| Compound | Symmetry | System | Functional | Remark | Result | experiment |
|---|---|---|---|---|---|---|
| AlInSb2 | No. 160 | +1% (0001) biaxial strain | PBEsol | - | me* 0.03 m₀ | - |
| Ba4Pd4Li3AuZn4 | R3m | - | PBEsol | - | c33 58.84 GPa; c44 11.89 GPa; ν_VRH 0.332; polycrystalline longitudinal sound velocity 3.205 km s⁻¹; speed of sound (shear waves, polycrystal) 1.608 km s⁻¹; ΘD (elastic) 187.3 K | - |
| CdNi8Ca3 | No. 160 | at 5 gigapascals | SOGGA | - | D(E) averaged from about 0.4 eV below to about 0.4 eV above EF 0.865 states/eV per atom | - |
| VPtHfS6 | No. 162 | - | rev-vdW-DF2 | - | heat of formation -1.00 eV atom⁻¹ | - |
| C6H4BClF3NO2 | No. 15 | - | SevenNet-0+D3(BJ) (machine-learned potential) | - | V/N 11.4 Å³ per atom | volume 12.17 Å³/atom (120 K, diffraction) |
| Ti3VCr2N2 | P-3m1 | - | PET-OMat-S (machine-learned potential) | without LO-TO splitting | highest-frequency Γ mode without LO–TO splitting 610 cm⁻¹ | - |
| HgBa2As2 | No. 36 | - | r2SCAN | - | theoretical density 6.317 g/cm³; average distance from each atom to its closest neighbor 2.971 angstrom; a 4.620 angstrom; lattice constant b 17.58 angstrom; lattice parameter c 8.093 angstrom; mean distance between the mercury site and the 4 closest atoms 2.869 angstrom | - |
| GaBa3O4F | No. 140 | - | r2SCAN | doubtful | me* 0.43 m₀ | - |
| TiV2N | P4/nmm | - | PBEsol | - | V/N 11.4 Å³ per atom | - |
| Ni4Co5WNb2 | No. 25 | - | PBEsol | - | net magnetic moment μ 0.01 μB/atom | - |
| rock-salt InP | Fm-3m | - | HSE06 | - | V/N 20.6 Å³ per atom | InP (F-43m): volume 25.03 Å³/atom (diffraction) |
| Zr3C2N | Immm | - | PBEsol | - | heat of formation -1.32 eV atom⁻¹ | - |